First-principles data

PET-MAD-S 1.6 (machine-learned potential) run on Hf5Nb3C8 (P4/mmm), -0.75% biaxial strain in the (100) plane finished: atomic volume = 12 Å³/atom
DFT (PBEsol) run on Li2La2SnSi2 (Cmc21) finished: atomic volume = 22 Å³/atom
DFT-LDA run on Ge2SeTe (P4/mmm) finished: atomic volume = 23 Å³/atom
PET-OMat-S+D3(BJ) (machine-learned potential) run on InGaSeTe (R3m) finished: atomic volume = 29 Å³/atom
GFN1-xTB (tight binding) run on titanium(IV) oxide-II (Pbcn), +0.75% biaxial strain in the (100) plane finished: atomic volume = 9 Å³/atom; vs experiment: unstrained TiO2 (P42/mnm): volume = 10.40 Å³/atom (diffraction)
DFT (PBEsol) run on HgPbSTe (R3m) finished: atomic volume = 26 Å³/atom
DFT-LDA run on Ca3SnI8 (P3m1), -1% biaxial strain in the (0001) plane finished: atomic volume = 37 Å³/atom
WC run on wurtzite aluminium antimonide, -0.5% biaxial strain in the (11-20) plane finished: atomic volume = 29 Å³/atom; vs experiment: unstrained AlSb (F-43m): volume = 28.86 Å³/atom (diffraction)
DFT (PBE) run on TaNb2P3 (P-3m1) finished: atomic volume = 16 Å³/atom
DFT-LDA run on CsGaO2 (Fd-3m), at 5 GPa finished: atomic volume = 18 Å³/atom
rSCAN run on Bi2InGaO6 (P-6m2) finished: atomic volume = 14 Å³/atom
r2SCAN meta-GGA run on zinc telluride, +3.6% biaxial strain in the (001) plane finished: atomic volume = 29 Å³/atom; vs experiment: unstrained ZnTe (F-43m): volume = 28.08 Å³/atom (diffraction)
PET-OMat-S (machine-learned potential) run on InGa2N2Sb (I-4m2) finished: atomic volume = 18 Å³/atom
DFT (PBEsol) run on CoAg (Cmmm) finished: atomic volume = 14 Å³/atom
Stillinger-Weber (force field) run on Hg2CdTe3 (P3m1) finished: atomic volume = 34 Å³/atom
PET-MAD-S 1.6 (machine-learned potential) run on beta-gallium sesquiselenide (Cc), -1.5% biaxial strain in the (100) plane finished: atomic volume = 25 Å³/atom; vs experiment: unstrained Ga2Se3 (Cc): volume = 24.56 Å³/atom (diffraction)
DFT (PBE) run on In3AlP3As (Pm) finished: atomic volume = 26 Å³/atom
PBE+D3(BJ) run on WMoS2Se2 (Cm), -0.5% biaxial strain in the (100) plane finished: atomic volume = 18 Å³/atom
DFT (PBEsol) run on MgZnO2 (Pmc21), -1.6% uniaxial strain along [100] finished: atomic volume = 12 Å³/atom
PET-OMat-S (machine-learned potential) run on V2Ni (Fm-3m), at 6 GPa finished: atomic volume = 14 Å³/atom
DFT-LDA run on 2H-WSe2 (P63/mmc), -4.5% uniaxial strain along [0001] finished: atomic volume = 19 Å³/atom; vs experiment: unstrained WSe2 (P63/mmc): volume = 20.15 Å³/atom (diffraction)
MACE-MPA-0 (machine-learned potential) run on B20 nickel monosilicide (P213), -3% uniaxial strain along [111] finished: atomic volume = 11 Å³/atom; vs experiment: unstrained NiSi (Pnma): volume = 12.09 Å³/atom (diffraction)
DFT-LDA run on trigonal Te (P3121) finished: atomic volume = 32 Å³/atom; vs experiment: volume = 34.00 Å³/atom (diffraction)
DFT (PBEsol) run on In2GaAlO6 (P-6m2) finished: atomic volume = 11 Å³/atom